Calculated properties

Ni-Cu-Zn compound NiCu2Zn (space group P4/mmm, tetragonal), +1.6% uniaxial strain parallel to [110]
functional: DFT (PBE)
V/N: 12.1 Å3/atom
observed: unstrained NiCu2Zn (P4/mmm): volume 12.01 Å³/atom (diffraction)

ordered ZnS0.75Te0.25 (space group Cm, monoclinic)
functional: Stillinger-Weber (force field)
V/N: 22.2 Å3/atom

magnesium aluminum zirconium oxide (MgAl2ZrO6) (space group R32, rhombohedral)
functional: MACE-MPA-0 (machine-learned potential)
V/N: 9.7 Å3/atom

Ag2GaAlO4 (space group C2/m), at 15 GPa
functional: DFT (PBEsol)
distance from O to its farthest first-shell neighbor: 1.959 Å
volume strain εV: -7.992 %

Fe3RhN (space group Pm-3m)
functional: DFT (PBEsol)
magnetic moment: 1.59 Bohr magnetons per atom
observed: net moment 1.66 μB/atom (from the saturation magnetisation)

K2NiF4-type Sr2TiO4, -2% (110) biaxial strain
functional: LAK
calculated direct band gap: 2.792 eV

C3 Si2 Ti1 (space group P3m1, trigonal)
functional: DFT (PBE)
hole effective mass mh* harmonically averaged over directions: 0.507 mₑ

hafnium zirconium bismuth bromide (HfZrBi2Br2), 2D sheet
functional: DFT (PBE)
electronic density of states near the Fermi level (within about 0.2 eV): 0.512 states/eV per atom

Al1 C1 Hf1 W1 (space group R3m, rhombohedral), in the WTiCAl lattice
functional: DFT (PBE)
electronic density of states near the Fermi level (within about 0.2 eV): 0.475 states/eV per atom
mean carrier speed at the Fermi energy: 3.897 10⁵ m/s

silver arsenide (Ag5As) (space group R32, rhombohedral), +1.6% (0001) biaxial strain
functional: DFT (PBEsol)
density of states at the Fermi energy: 0.204 states/eV per atom
E(ε) − E(0): 3.401 meV per atom
mean in-plane stress (negative in compression): 2.067 GPa

Cd2 Mg1 S1 Se2 (space group I-4m2, tetragonal)
functional: DFT (r2SCAN)
remark: without LO-TO splitting
highest optical phonon frequency at Γ: 310 cm^-1

alpha-CdIn2Se4, -2.4% uniaxial strain parallel to [100]
functional: PBE+D3(BJ)
V/N: 28.6 Å3/atom

SnWS3Se (space group P3m1)
functional: DFT (LDA)
electronic density of states near the Fermi level (within about 0.2 eV): 0.276 states/eV per atom

Fe-Co-Ni compound Fe9Co5Ni2 (space group P4/mmm, tetragonal)
functional: PET-OMat-S (machine-learned potential)
elastic stiffness constant C44: 115.8 GPa
Voigt-Reuss-Hill Poisson ratio ν_VRH: 0.339
aggregate compressional wave velocity VP: 5.513 km/s
polycrystalline transverse sound velocity: 2.723 km/s
Debye temperature derived from elastic moduli: 403.1 K

Cd1 N1 Sb1 Si1 (space group P3m1, trigonal), pressure: 1.5 GPa
functional: PET-OMAD-S+D3(BJ) (machine-learned potential)
V/N: 19.7 Å3/atom

titanium iridium cobalt silicide (TiIrCo2Si4) (space group Pm, monoclinic)
functional: DFT (LDA)
electronic density of states near the Fermi level (within about 0.2 eV): 0.701 states/eV per atom